Computed values

DFT-r2SCAN gives chalcopyrite TlAgS₂ a compression modulus of 54 GPa.

DFT-r2SCAN predicts that FePd₂Au (space group P4/mmm) has a compression modulus of 169 GPa.

r2SCAN+U+rVV10 gives Ca₂Mo₃O₈ (space group P1̄) a compression modulus of 128 GPa.

DFT-PBEsol predicts that Zr₆FeSn₂ (space group P6̄2m) has a compression modulus of 117 GPa.

r2SCAN+rVV10 predicts that palladium(II) selenide (space group R3̄m) has a compression modulus of 68 GPa.

DFT-r2SCAN gives Ho₂Ni₃Ir (space group R3̄m) a compression modulus of 156 GPa.

r2SCAN+rVV10 gives barium zincate (space group Cmcm) a compression modulus of 105 GPa.

DFT-r2SCAN gives Ta₂ReSeS₅ (space group Cm) a compression modulus of 41 GPa.

r2SCAN+rVV10 gives Sr₇W₄O₁₉ (space group C2/m) a compression modulus of 120 GPa.

r2SCAN+U predicts that GdY3Fe4O12 (space group Pm) has a compression modulus of 193 GPa.

r2SCAN+rVV10 predicts that LiCuIn₂Se₄ (space group I4̄) has a compression modulus of 49 GPa.

DFT-r2SCAN gives Ca₂Fe₇O₁₁ (space group C2/m) a compression modulus of 179 GPa.

DFT-r2SCAN predicts that ordered Sr₁.₇₅Ca₀.₂₅MnGe₂OS₆ (space group Cm) has a compression modulus of 46 GPa.

r2SCAN+rVV10 predicts that trilithium arsenate (space group Pmn2₁) has a compression modulus of 74 GPa.

DFT-r2SCAN gives Heusler Ru₂NbAl a compression modulus of 248 GPa.

DFT-r2SCAN gives tetragonal LaVO4 (space group I41/amd) a compression modulus of 115 GPa. When LaVO4 (I41/amd) is measured, the bulk modulus is 93 GPa (nanostructure, high-pressure XRD).